First-principles data

According to HSE06+D3, montroydite (HgO) (-1.6% (010) biaxial strain) has a mean atomic volume of 17 Å^3/atom. Measurements on unstrained HgO (Pnma) find a volume of 16.07 Å³/atom (diffraction).
At the GGA-PBEsol level, LiCoSe$_{2}$ [No. 166] shows a mean atomic volume of 16 Å^3/atom.